First-principles data

monoclinic Ir1 Pd5 (space group C2/m) / DFT (r2SCAN) / average volume per atom 15 A^3/atom
trigonal In2 Se1 Te1 (space group P3m1) / SevenNet-0+D3(BJ) (machine-learned potential) / average volume per atom 32 A^3/atom
monoclinic Cd3 S1 Te4 Zn2 (space group Cm), under 3 GPa / PET-OMat-S (machine-learned potential) / average volume per atom 29 A^3/atom
wurtzite CdTe (space group P63mc), +1.6% biaxial strain in the (10-10) plane / DFT (PBEsol) / average volume per atom 34 A^3/atom [measured: unstrained CdTe (F-43m): volume 34.01 Å³/atom (diffraction)]
cubic Au1 Cu1 Sb1 (space group P2$_1$3) / DFT (r2SCAN) / average volume per atom 19 A^3/atom
L12 FePd3 (space group Pm-3m), at 5 GPa / DFT-LDA / average volume per atom 13 A^3/atom
rhombohedral Al5 Co2 Ru3 (space group R$\bar{3}$m) / DFT (PBEsol) / average volume per atom 12 A^3/atom
tetragonal Ni1 Pt5 Zn4 (space group P4/mmm) / PET-OMat-S (machine-learned potential) / average volume per atom 14 A^3/atom